crystal, symmetry, case, method, remark, highest zone-center phonon [cm⁻¹], observed
ordered Ca3AsCl1.5Br1.5, No. 99, -, PET-OMAD-S (machine-learned potential), without LO-TO splitting, 242, -
ordered Sc0.5In0.25Al0.25N, No. 119, "+1.6% (100) biaxial strain, out-of-plane dimension fixed", DFT (PBEsol), without LO-TO splitting, 565, -
ordered MgHf0.5Zr0.5O3, No. 87, -, SevenNet-0 (machine-learned potential), without LO-TO splitting, 895, -
Mn1 O6 Sn1 Sr2, No. 164, -, DFT (PBEsol), not the ground state; without LO-TO splitting, 644, -
rock-salt LiCl, Fm-3m, -1.6% uniaxial strain along [001], DFT (PBEsol), without LO-TO splitting, 247, "LiCl (Fm-3m): highest zone-centre phonon 201 cm⁻¹ (film, far-infrared transmission)"
ordered In0.75Ga0.25Sb, No. 25, -, DFT (PBEsol), without LO-TO splitting, 200, -
Hg1 K2 O2, No. 139, -, DFT (PBEsol), without LO-TO splitting, 616, -
4H-GeC, P63mc, -1% biaxial strain in the (0001) plane, DFT (PBEsol), without LO-TO splitting, 779, -